Simulation summary

compound & space group & case & lab value & theory & result \\
\hline
orthorhombic Pb$_{2}$MgSSe$_{2}$ & Imm2, no. 44 & +1.5% uniaxial strain parallel to [100] & - & PET-OMat-S (machine-learned potential) & energy difference ΔE with respect to the unstrained lattice 1.131 meV/atom; uniaxial tensile stress (negative in compression) 0.925 GPa \\
rhombohedral Te$_{2}$Se & R3m, no. 160 & - & - & HSEsol & theoretical energy gap 0.7 eV \\
tetragonal Mg$_{3}$YCu$_{4}$ & P4/mmm, no. 123 & - & - & PET-OMAD-S (machine-learned potential) & elastic modulus C$_{44}$ 38.50 GPa; ν$_{H}$ 0.314; polycrystalline P-wave velocity 4.609 km s⁻¹; polycrystalline transverse sound velocity 2.400 km s⁻¹; Debye temperature (elastic) 313.7 K \\
LiAlS2 & P-3m1 & - & - & SCAN+rVV10 & electron band mass 0.43 m₀ \\
scheelite LaNbO$_{4}$ & - & +1.5% uniaxial strain parallel to [001] & unstrained LaNbO4 (monoclinic fergusonite, C2/c): band gap 4.35 eV (powder, UV-vis diffuse reflectance) & GW (G0W0 from HSE06) & theoretical min. direct gap 6.611 eV \\
hexagonal Ni$_{2}$Ge & P6$_{3}$/mmc, no. 194 & +1% (11-20) biaxial strain & - & PET-OMat-S (machine-learned potential) & wavenumber of the lowest-lying optical phonon at the Brillouin zone centre (negative if imaginary) 89.55 cm-1 \\
monoclinic Mg$_{2}$Ge$_{4}$Te$_{2}$SSe$_{3}$ & Cm, no. 8 & - & - & GGA-PBEsol & lattice parameter a 20.59 angstrom; unit cell dimension b 3.998 angstrom; lattice parameter c 6.972 angstrom; density 5.281 g/cc; average distance from each atom to its closest neighbor 2.691 angstrom; β (conventional cell) 108.9 ° \\
Zn3GaAlO6 & R3m & - & - & MACE-MPA-0 (machine-learned potential) & volume per atom 11 Å³ per atom \\